{"compound": "Cr2GeC MAX phase", "space_group": "P6_3/mmc", "method": "r²SCANh", "rigidity modulus μ of the isotropic aggregate [GPa]": 98.8, "Young's modulus of a randomly oriented polycrystal [GPa]": 245, "Poisson's ratio (polycrystalline average)": 0.238, "C11 [GPa]": 302, "C12 [GPa]": 115, "C13 [GPa]": 80.6, "experiment": "shear modulus = 80 GPa (ultrasound), Young's modulus = 208 GPa (211 MAX phase), Poisson's ratio = 0.29 (211 MAX phase)"}
{"compound": "rocksalt SrSe", "method": "LDA", "remark": "without LO-TO splitting", "ω_max(Γ) [cm⁻¹]": 143, "experiment": "zone-centre TO phonon = 141 cm⁻¹"}
{"compound": "spinel MnFe2O4", "space_group": "Fd-3m", "method": "revPBE", "net spin moment [μ_B/atom]": 0.71, "experiment": "saturation moment per atom = 0.714 μB (spinel, 0 K)"}
{"compound": "fluorite-type TbO2", "system": "4f electrons treated as valence", "method": "r²SCAN0", "V/N [Å^3/atom]": 11.7, "experiment": "volume = 11.85 Å³/atom (diffraction)"}
{"compound": "Th3Si2", "space_group": "P4/mbm", "method": "HSE06, corrected for spin-orbit coupling", "formation enthalpy [eV/atom]": -0.78, "experiment": "formation enthalpy = -279.6 kJ/mol (298 K)"}
{"compound": "cubic perovskite KMgF3", "method": "optB88-vdW", "V/N [Å^3/atom]": 12.8, "experiment": "volume = 12.70 Å³/atom (diffraction)"}
{"compound": "Nd2Ti2O7", "space_group": "P2_1", "method": "r²SCANh", "V/N [Å^3/atom]": 12.3, "experiment": "volume = 12.25 Å³/atom (diffraction)"}
{"compound": "beta-Ag2MoO4", "system": "geometry optimized with r2SCAN", "method": "LC-ωPBE", "calculated electronic band gap [eV]": 9.05, "experiment": "optical gap = 3.38 eV (the highest of five samples, the lowest being 3.30 eV, at an unstated temperature, by diffuse reflectance, on a powder)"}
{"compound": "marcasite-type RuAs2", "method": "r²SCANh", "formation enthalpy [eV/atom]": -0.53}
{"compound": "BiTaO4", "space_group": "Pnna", "system": "on the r2SCAN structure", "method": "r²SCAN with independent particles and HSE06's gap, where absorption reaches 1 per μm", "calculated optical band gap energy [eV]": 4.77, "experiment": "BiTaO4 (phase not stated): band gap = 2.7 eV"}
{"compound": "K2CuNbS4", "space_group": "Fddd", "method": "B3LYP", "unit-cell edge length a [Å]": 5.666, "lattice parameter b [Å]": 13.685, "c-axis lattice parameter [Å]": 23.774, "experiment": "a = 5.585, b = 13.132, c = 23.126 Å (diffraction, on the paper's own axes)"}
{"compound": "russellite Bi2WO6", "method": "optB88-vdW", "V/N [Å^3/atom]": 13.9, "experiment": "volume = 13.53 Å³/atom (296 K, diffraction)"}
{"compound": "HoPt3", "space_group": "Pm-3m", "method": "r²SCANh", "V/N [Å^3/atom]": 16.8, "experiment": "volume = 16.78 Å³/atom (diffraction)"}
{"compound": "D022 TaPd3", "space_group": "I4/mmm", "method": "PBE", "formation enthalpy [eV/atom]": -0.49, "experiment": "formation enthalpy = -144.4 kJ/mol (direct synthesis calorimetry at 1473 K)"}
{"compound": "rhombohedral Bi2Te3", "method": "RPBE", "remark": "it relaxed far from the starting structure", "static k value": 55.9, "experiment": "static permittivity = 75 (along c)"}
{"compound": "HgF", "space_group": "I4/mmm", "method": "vdW-DF-cx", "V/N [Å^3/atom]": 18.6, "experiment": "volume = 18.25 Å³/atom (diffraction)"}
{"compound": "B11 TiAg", "space_group": "P4/nmm", "method": "r²SCAN", "unit-cell edge length a [Å]": 2.897, "c-axis lattice parameter [Å]": 8.168, "experiment": "a = 2.903 Å"}
{"compound": "monoclinic MoO2", "method": "RPBE", "unit-cell edge length a [Å]": 5.618, "lattice parameter b [Å]": 4.926, "c-axis lattice parameter [Å]": 5.705, "angle β between lattice vectors a and c [deg]": 120.26, "experiment": "a = 5.618, b = 4.867, c = 5.637 Å (monoclinic, powder XRD, on the paper's own axes)"}
{"compound": "CaO", "system": "geometry optimized with r2SCAN", "method": "G0W0@PBE", "calculated electronic band gap [eV]": 6.21, "experiment": "band gap = 6.9 eV (rocksalt)"}
{"compound": "α-Hf", "method": "PBE0", "bulk modulus K [GPa]": 115, "experiment": "bulk modulus = 109 GPa (hcp)"}
{"compound": "Ti2AlC MAX phase", "space_group": "P6_3/mmc", "method": "revTPSS", "C33 [GPa]": 289, "C44 [GPa]": 119, "C66 [GPa]": 127}
{"compound": "magnetite (Fe3O4)", "space_group": "Fd-3m", "method": "vdW-DF3-opt2", "formation enthalpy [eV/atom]": -1.42, "experiment": "formation enthalpy = -267.9 kcal/mol (α, 298 K)"}
{"compound": "NaMgF3", "space_group": "Pnma", "method": "PBE+D3", "unit-cell edge length a [Å]": 5.526, "lattice parameter b [Å]": 7.693, "c-axis lattice parameter [Å]": 5.368, "experiment": "a = 5.486, b = 7.666, c = 5.361 Å (293 K, powder X-ray diffraction, on the paper's own axes)"}
{"compound": "omeiite (OsAs2)", "space_group": "Pnnm", "method": "rVV10", "formation enthalpy [eV/atom]": -0.13}